Simulation summary

compound & symmetry & system & expt. & theory & result \\
\hline
TlCu$_{3}$In$_{6}$SiTe$_{13}$ & P1 & temperature: 300 & - & r²SCAN & maximum directional lattice thermal conductivity at 300 K from the Boltzmann transport equation with r2SCAN 0.29 W/m·K; κ$_{L}$ (avg., isotopically pure, 300 K, r2SCAN-BTE) 0.27 W/m·K; relative weight of four-phonon processes in the scattering of heat-conducting phonons at 300 K (r2SCAN Boltzmann transport) 23.3 %; r2SCAN BTE mean free path Λ$_{50}$ at 50% thermal conductivity accumulation at 300 K 7.9 nm; BTE-calculated LTC along the a axis at 300 K using r2SCAN 0.29 W/m·K; κ$_{L}$ along b at 300 K (r2SCAN, phonon BTE) 0.29 W/m·K \\
MgBe$_{4}$S$_{5}$ & I$\bar{4}$ & temperature: 300 & - & r²SCAN+rVV10 & maximum directional lattice thermal conductivity at 300 K from the Boltzmann transport equation with r2SCAN 35.18 W/m·K; κ$_{L}$ (avg., isotopically pure, 300 K, r2SCAN-BTE) 35.90 W/m·K; relative weight of four-phonon processes in the scattering of heat-conducting phonons at 300 K (r2SCAN Boltzmann transport) 4.0 %; r2SCAN BTE mean free path Λ$_{50}$ at 50% thermal conductivity accumulation at 300 K 172.4 nm; BTE-calculated LTC along the a axis at 300 K using r2SCAN 35.18 W/m·K; κ$_{L}$ along b at 300 K (r2SCAN, phonon BTE) 35.18 W/m·K \\
Ba$_{4}$PdAs$_{2}$ & I$\bar{4}$2d & temperature: 300 & - & r²SCAN+rVV10 & maximum directional lattice thermal conductivity at 300 K from the Boltzmann transport equation with r2SCAN 1.10 W/m·K; κ$_{L}$ (avg., isotopically pure, 300 K, r2SCAN-BTE) 0.98 W/m·K; relative weight of four-phonon processes in the scattering of heat-conducting phonons at 300 K (r2SCAN Boltzmann transport) 7.8 %; r2SCAN BTE mean free path Λ$_{50}$ at 50% thermal conductivity accumulation at 300 K 18.4 nm; BTE-calculated LTC along the a axis at 300 K using r2SCAN 0.91 W/m·K; κ$_{L}$ along b at 300 K (r2SCAN, phonon BTE) 0.91 W/m·K \\
CuCdAlS3 & Cm & - & - & r²SCAN & maximum directional lattice thermal conductivity at 300 K from the Boltzmann transport equation with r2SCAN 6.93 W/m·K \\
La$_{3}$BiThO$_{4}$Te & P4/nmm & temperature: 300 & - & r²SCAN & maximum directional lattice thermal conductivity at 300 K from the Boltzmann transport equation with r2SCAN 7.72 W/m·K; κ$_{L}$ (avg., isotopically pure, 300 K, r2SCAN-BTE) 5.85 W/m·K; relative weight of four-phonon processes in the scattering of heat-conducting phonons at 300 K (r2SCAN Boltzmann transport) 8.6 %; r2SCAN BTE mean free path Λ$_{50}$ at 50% thermal conductivity accumulation at 300 K 21.1 nm; BTE-calculated LTC along the a axis at 300 K using r2SCAN 7.72 W/m·K; κ$_{L}$ along b at 300 K (r2SCAN, phonon BTE) 7.72 W/m·K \\
SnTe & Pnma & temperature: 300 & SnTe (Fm-3m): thermal conductivity = 3.78 W/(m K) (polycrystal, 323 K, less the electrons' part, laser flash) & r²SCAN+rVV10 & maximum directional lattice thermal conductivity at 300 K from the Boltzmann transport equation with r2SCAN 2.06 W/m·K; κ$_{L}$ (avg., isotopically pure, 300 K, r2SCAN-BTE) 1.37 W/m·K; relative weight of four-phonon processes in the scattering of heat-conducting phonons at 300 K (r2SCAN Boltzmann transport) 24.7 %; r2SCAN BTE mean free path Λ$_{50}$ at 50% thermal conductivity accumulation at 300 K 9.6 nm; BTE-calculated LTC along the a axis at 300 K using r2SCAN 0.63 W/m·K; κ$_{L}$ along b at 300 K (r2SCAN, phonon BTE) 2.06 W/m·K \\
In$_{2}$SbP & I$\bar{4}$2d & temperature: 300 & - & r²SCAN & maximum directional lattice thermal conductivity at 300 K from the Boltzmann transport equation with r2SCAN 14.08 W/m·K; κ$_{L}$ (avg., isotopically pure, 300 K, r2SCAN-BTE) 13.91 W/m·K; 4-phonon to total scattering rate ratio τ$_{4ph}$⁻¹/τ$_{tot}$⁻¹ for heat-carrying modes at 300 K (r2SCAN) 15 %; r2SCAN BTE mean free path Λ$_{50}$ at 50% thermal conductivity accumulation at 300 K 400.1 nm; BTE-calculated LTC along the a axis at 300 K using r2SCAN 14.08 W/m·K; κ$_{L}$ along b at 300 K (r2SCAN, phonon BTE) 14.08 W/m·K \\
YAl$_{3}$O$_{6}$ & C2/c & - & - & r²SCAN & maximum directional lattice thermal conductivity at 300 K from the Boltzmann transport equation with r2SCAN 9.83 W/m·K \\